First-principles data

tetragonal PtPd2Li [#123]
functional: GGA-PBEsol
volume: 14 A^3/atom

rhombohedral C3Si11 [#160]
functional: PET-OMAD-S (machine-learned potential)
volume: 15 A^3/atom

CuAl2-type Ta2Ni [#140], (001) plane strained biaxially by -1.5%
functional: BEEF-vdW
volume: 16 A^3/atom
lab value: unstrained Ta2Ni (I4/mcm): volume 15.69 Å³/atom (diffraction)

monoclinic SrMgAg2Al2 [#12]
functional: r²SCAN+D4
volume: 22 A^3/atom

tetragonal Ta3PdZn2 [#123]
functional: HSE
volume: 16 A^3/atom

orthorhombic lithium hydroxide [#40]
functional: PBEsol+D3(BJ)
volume: 7 A^3/atom
lab value: LiOH (P4/nmm): volume 9.08 Å³/atom (diffraction)

CdSc2Zn [P4/mmm]
functional: PET-MAD-S 1.6 (machine-learned potential)
volume: 20 A^3/atom

tetragonal zinc titanium nitride [#122], (001) plane strained biaxially by +1.5%
functional: SG4
volume: 12 A^3/atom

monoclinic Sr2SnI6 [#12], (001) plane strained biaxially by +1.5%
functional: r²SCAN+D3(BJ)
volume: 45 A^3/atom

arsenopyrite-type iridium pernitride, (010) plane strained biaxially by +1.2%
functional: CHGNet 0.3.0 (machine-learned potential)
remark: doubtful
volume: 9 A^3/atom

monoclinic LuInSi2O7 [#5]
functional: PET-OMAD-S (machine-learned potential)
volume: 12 A^3/atom

orthorhombic Sc3Zr3Ru3Cu2Pt [#44]
functional: PET-OMat-S (machine-learned potential)
volume: 17 A^3/atom

rhombohedral CaSc2ZrO6 [#146], at 7.5 GPa
functional: rigid-ion Morse (force field)
volume: 12 A^3/atom

tetragonal YHfGa6 [#123]
functional: MS2
volume: 18 A^3/atom

alpha-zirconium monosilicide
functional: GGA-PBEsol
volume: 17 A^3/atom
lab value: volume 17.41 Å³/atom (diffraction)

orthorhombic V5Al [#65], at 15 GPa
functional: r²SCAN
volume: 13 A^3/atom

trigonal Pb5SnS4Se2 [#164]
functional: r²SCAN+rVV10
volume: 27 A^3/atom

orthorhombic InGaAlN3 [#25]
functional: GGA-PBEsol
volume: 12 A^3/atom

tetragonal TaRu5Si4 [#123], at 2 GPa
functional: SCAN+rVV10
volume: 13 A^3/atom

tetragonal MgCeSn [#139]
functional: HSE
remark: doubtful
volume: 28 A^3/atom

cubic SrGeBr6 [#225]
functional: HSE
volume: 42 A^3/atom

trigonal Cd2Zn4S3Se3 [#156], (10-10) plane strained biaxially by +0.5%
functional: Stillinger-Weber (force field)
volume: 23 A^3/atom

MoZn2Al [P4/mmm]
functional: OFR2
volume: 14 A^3/atom

AgAlS2 [P-4m2], at 0.5 GPa
functional: BEEF-vdW
volume: 22 A^3/atom
lab value: AgAlS2 (P3m1) at ambient pressure: volume 18.14 Å³/atom (diffraction)

tetragonal Ga3B2As5 [#119]
functional: GGA-PBEsol
volume: 19 A^3/atom

stannite-type silver zinc tin sulfide
functional: SevenNet-0+D3(BJ) (machine-learned potential)
volume: 23 A^3/atom

orthorhombic TaW2Mo [#71]
functional: EAM (force field)
volume: 16 A^3/atom

rhombohedral Zn6S3Se2Te [#160]
functional: Stillinger-Weber (force field)
volume: 22 A^3/atom

tetragonal Ca2La2Ru [#123]
functional: HSE
volume: 36 A^3/atom

cubic Ti3Te [#221]
functional: r²SCAN
volume: 18 A^3/atom

monoclinic ordered Zr0.5Ti0.5Si2 [#12]
functional: PET-OMAD-S (machine-learned potential)
volume: 15 A^3/atom

monoclinic AlB3P4 [#8], (010) plane strained biaxially by +1.6%
functional: CHGNet 0.3.0 (machine-learned potential)
volume: 14 A^3/atom